Computed values

In experiments on YNbO4 (β-fergusonite, C2/c) at ambient pressure, the density is 5.57 g/cm³ (calculated from cell). According to r²SCAN, monoclinic yttrium niobium oxide (YNbO4) (P2/c, No. 13) (at 5 GPa) has a lattice constant a of 5.069 Å, a lattice constant b of 5.353 Å, a lattice constant c of 5.269 Å, a density of 5.736 g/cm³, a mean distance to the nearest neighbour of 1.959 Å and a shortest distance from O to its first shell of neighbours of 1.852 Å. At the optB88-vdW level, Y2ZrN2 (R-3m) shows a volume of 16.9 Å³/atom. At the SCAN level, TiAl3-type Pd3In (I4/mmm) (at 2.5 GPa) shows a density of states within about 0.2 eV of the Fermi level of 0.379 states/eV per atom and a mean Fermi velocity of 6.914 10⁵ m/s. Experiment gives MnNi3 (Pm-3m) a = 3.59 Å (L1_2). According to r²SCAN, Cu3Au-type MnNi3 has a lattice constant a of 3.548 Å, a density of 8.587 g/cm³ and a mean distance to the nearest neighbour of 2.509 Å. At the GGA-PBEsol level, cubic ordered Rb0.25Li1.75O (P-43m, No. 215) shows a hole mass (harmonic mean over directions) of 2.299 m_e and a highest zone-centre vibration of the computed cell of 596.5 cm⁻¹. When unstrained CuAlS2 (I-42d) is measured, the static permittivity is 7.78 (average over crystal directions). According to r²SCAN, CuAlS2 (P63/mmc) (+2.4% uniaxial strain along [11-20]) has a static dielectric constant of 9.3. When ZrTiO4 (alloy, Pbcn) is measured, the band gap is 3.65 eV (diffuse reflectance at room temperature). At the DD-PBE0 level, ZrTiO4 (C2) shows a calculated smallest direct gap of 4.904 eV. At the LAK level, tetragonal calcium cobalt aluminum silicide (CaCoAlSi2) (I-4m2, No. 119) shows a calculated band gap of 0.00 eV. According to HSE06, cubic ordered Ta3Al0.5Ga0.5 (Pm-3, No. 200) has a calculated band gap of 0.00 eV. According to r²SCAN, tetragonal barium tin nitride (BaSnN) (P42/mmc, No. 131) has a density of states within about 0.2 eV of the Fermi level of 0.509 states/eV per atom. At the r²SCAN level, trigonal lithium hafnium nitride (LiHf2N3) (P-3m1, No. 164) shows a volume of 11.4 Å³/atom. According to r²SCAN+rVV10, Mo2GeN (P63/mmc) has a volume of 12.7 Å³/atom. According to rMS-RPBEl, tetragonal Mg3Y2Hf intermetallic (P4/mmm, No. 123) has a density of states within about 0.2 eV of the Fermi level of 0.928 states/eV per atom. According to r²SCAN, trigonal SrZrSO6 (P312, No. 149) (+1.2% shear strain between [11-20] and [0001]) has a mean distance to the nearest neighbour of 1.820 Å, a shortest distance from Zr to its first shell of neighbours of 2.087 Å and a longest distance from Zr to its first shell of neighbours of 2.089 Å. At the LDA level, B2 NiAl (Pm-3m, No. 221) (remark: without LO-TO splitting) shows a highest zone-center phonon of 310 cm-1. At the MACE-MPA-0 (machine-learned potential) level, triclinic TaWNb8 intermetallic (P-1, No. 2) shows a transverse speed of sound in a polycrystal of 1.419 km/s and an elastic Debye temperature of 183.5 K. According to GGA-PBEsol, trigonal Nb2CuCS2 (P3m1, No. 156) (-1% biaxial strain in the (11-20) plane) has a density of states within about 0.2 eV of the Fermi level of 0.272 states/eV per atom, an energy relative to the unstrained cell of 3.051 meV/atom and a mean in-plane stress, positive in tension of -3.433 GPa. According to PET-OMat-S (machine-learned potential), monoclinic B3PAsSb (Cm, No. 8) has a shear modulus (Hill average) of 106.8 GPa, a Young's modulus (Hill average) of 248.2 GPa, a Poisson's ratio (Hill average) of 0.162, a Vickers hardness (empirical estimate) of 16.12 GPa, a longitudinal speed of sound in a polycrystal of 7.300 km/s and a transverse speed of sound in a polycrystal of 4.636 km/s. At the r²SCAN level, trigonal yttrium gallium aluminum nitride (YGa4AlN6) (P3m1, No. 156) (remark: without LO-TO splitting) shows a highest zone-center phonon of 781 cm-1. Experimentally, YTlSe2 (monoclinic) has a density of 6.34 g/cm³ (X-ray). According to r²SCAN, hexagonal yttrium thallium selenide (YTlSe2) (P63/mmc, No. 194) has a lattice constant a of 4.159 Å, a lattice constant c of 15.56 Å, a density of 6.429 g/cm³, a mean distance to the nearest neighbour of 2.991 Å, a shortest distance from Y to its first shell of neighbours of 2.878 Å and a longest distance from Y to its first shell of neighbours of 2.878 Å. At the MS-PBEl level, tetragonal RaAuSF (P4/nmm, No. 129) (on the lattice of RaAgSF) shows a calculated smallest direct gap of 0.497 eV. At the r²SCAN level, monoclinic Sc4TiVCo6 intermetallic (C2/m, No. 12) (remark: doubtful) shows a lowest optical phonon at the zone centre (negative if imaginary) of 112.1 cm⁻¹. At the SevenNet-l3i5 (machine-learned potential) level, tetragonal V2Ir3Al intermetallic (P4/mmm, No. 123) shows a shear modulus (Hill average) of 71.15 GPa, a Young's modulus (Hill average) of 193.7 GPa, an elastic constant C11 of 354.1 GPa, an elastic constant C12 of 148.0 GPa, an elastic constant C13 of 199.7 GPa and an elastic constant C33 of 295.6 GPa. At the PBEsol+D3(BJ) level, tetragonal ordered Sn0.5Si0.5O2 (I-4, No. 82) (at 7.5 GPa) shows a volume of 12.0 Å³/atom. At the AM05 level, rhombohedral Ga4BAs5 (R3m, No. 160) (remark: doubtful: the gap is so narrow that the bands may be crossed or inverted) shows a calculated smallest direct gap of 0.103 eV. According to HSE06, tetragonal ZrTiAg intermetallic (I4mm, No. 107) (-2% uniaxial strain along [100]) has a lowest optical phonon at the zone centre (negative if imaginary) of 121.9 cm⁻¹. According to HSE06, tetragonal barium radium lead fluoride (BaRa2PbF8) (P4/mmm, No. 123) has a volume of 20.2 Å³/atom. At the WC level, WPtAu (P4/nmm) shows a density of states within about 0.2 eV of the Fermi level of 0.439 states/eV per atom. At the PET-OMat-S (machine-learned potential) level, orthorhombic In6PSb5 (Pmm2, No. 25) shows an elastic Debye temperature of 197.2 K. According to r²SCAN+D3(BJ), ZrSn3S7Se (P3m1) (+1.12% shear strain between [11-20] and [1-100]) has a lowest optical phonon at the zone centre (negative if imaginary) of 18.06 cm⁻¹. At the GFN1-xTB (tight binding) level, tetragonal gallium aluminum phosphide (GaAl2P3) (I-4m2, No. 119) shows a volume of 21.8 Å³/atom. According to r²SCAN, cubic strontium zirconium fluoride (SrZrF6) (Fm-3m, No. 225) has a formation energy of -4.11 eV/atom.